At the r2SCAN+U level, Mg3V2O8 (space group P2_1/c) shows a volume of 13 Å³ per atom. At the DFT (r2SCAN) level, Na2Pt2CuAg (space group C2/m) shows a volume of 18 Å³ per atom. At the DFT (r2SCAN) level, AcCoSi (space group P2_13) shows a volume of 21 Å³ per atom. According to DFT (LDA), Pt10Au3Hg2B2 (space group P31m) has a volume of 15 Å³ per atom. At the hybrid DFT (HSE06) level, Cs3NbSe4 (space group Pnma) shows a volume of 41 Å³ per atom. Measurements on Cs3NbSe4 (Pnma) find a volume of 39.27 Å³/atom (293 K, diffraction). According to DFT (r2SCAN), Pt3AgSn6 (space group I4/mmm) has a volume of 22 Å³ per atom. According to r2SCANh, Ti3B8O6N8 (space group P-3) has a volume of 10 Å³ per atom. At the r2SCAN+rVV10 level, K2TlGaTe4 (space group I-42m) shows a volume of 33 Å³ per atom.